PET-MAD-S 1.6 (machine-learned potential) run on Ag3Ge (space group Pmmn, no. 59) finished: formation energy from the elements = 0.1 eV atom⁻¹
AM05 run on AuGaNiTi (space group F-43m, no. 216), in the TiPdNiGa lattice finished: near-Fermi-level density of states (DOS, window half-width ≈ 0.2 eV) = 0.574 states/eV per atom, average vF = 3.996 10⁵ m/s, maximum local spin moment = 0.000 Bohr magnetons
mBEEF run on AuGdOS (space group Cmme, no. 67) finished: maximum local spin moment = 6.824 Bohr magnetons
vdW-DF-C09 run on Al2As3In2P (space group P3m1, no. 156) finished: formation energy from the elements = -0.3 eV atom⁻¹
DFT-r2SCAN run on Al2Li2S6Si (space group Cc, no. 9), in the Li2Ga2SiS6 lattice finished: effective mass of electrons = 0.42 m_e
DFT (LDA) run on NaCl-type mercury sulfide finished: compression modulus = 92 GPa [experiment: HgS (α (cinnabar), P3121): bulk modulus = 19.4 GPa (298 K)]
DFT-r2SCAN run on AsCdOY (space group P4/nmm, no. 129) finished: harmonic average of the effective mass of holes over crystal directions = 0.406 m_e, Voigt–Reuss–Hill shear modulus = 32.35 GPa, Young's modulus E in the Hill approximation = 85.12 GPa, second-order elastic constant C11 = 167.0 GPa, second-order elastic constant C12 = 43.22 GPa
DFT-PBEsol run on As4S3Te3, nanosheet (remark: doubtful) finished: harmonic average of the effective mass of holes over crystal directions = 0.271 m_e
MACE-MPA-0 (machine-learned potential) run on Ba8C10LaY (space group P4, no. 75) (remark: doubtful: it relaxed to a cell whose proportions differ from the given one's by over 8%) finished: average volume per atom = 25 Å3/atom
DFT-r2SCAN run on C2CaCdO6 (space group R-3, no. 148), in the CaMgC2O6 lattice finished: harmonic average of the effective mass of holes over crystal directions = 1.739 m_e
r2SCANh run on InGaP2 (space group P3m1) finished: calculated Eg (direct) = 1.408 eV [experiment: InGaP2 (alloy, F-43m): band gap = 1.9 eV (295 K)]
DFT-r2SCAN run on Sc3VRu4 (space group R-3m), -0.75% biaxial strain in the (0001) plane finished: near-Fermi-level density of states (DOS, window half-width ≈ 0.2 eV) = 0.518 states/eV per atom, strain energy per atom = 1.475 meV/atom, average of the two in-plane principal stresses (tension taken as positive) = -2.049 GPa